{"formula": "C17H22B10", "sg": "P-1", "case": "at 1 GPa", "expt.": "C17H22B10 (P-1) at ambient pressure: volume = 9.63 Å³/atom (293 K, diffraction)", "xc": "PET-OMAD-S+D3(BJ) (machine-learned potential)", "average volume per atom [A^3/atom]": 8.1}
{"formula": "Zr5NbC5", "sg": "C2/m", "case": "+0.75% uniaxial strain along [001]", "xc": "DFT-r2SCAN", "average volume per atom [A^3/atom]": 13.9}
{"formula": "CrIr2Ni9", "sg": "P4/mmm", "xc": "DFT-r2SCAN", "average volume per atom [A^3/atom]": 11.5}
{"formula": "Se", "sg": "R-3m", "case": "at 4 GPa", "expt.": "Se (P21/c) at ambient pressure: volume = 30.13 Å³/atom (diffraction)", "xc": "DFT (LDA)", "average volume per atom [A^3/atom]": 20.9}